With MACE-MPA-0 (machine-learned potential), we obtain for YAl₃O₆ (C2/m, monoclinic) (-1.5% equibiaxial strain in (001)) an average volume per atom of 11.4 Å^3/atom.
When Ba3Nb2O8 (R-3m) is measured, the volume is 17.29 Å³/atom (diffraction). Calculations on palmierite-type Ba₃Nb₂O₈ with r2SCAN meta-GGA yield an average volume per atom of 17.4 Å^3/atom.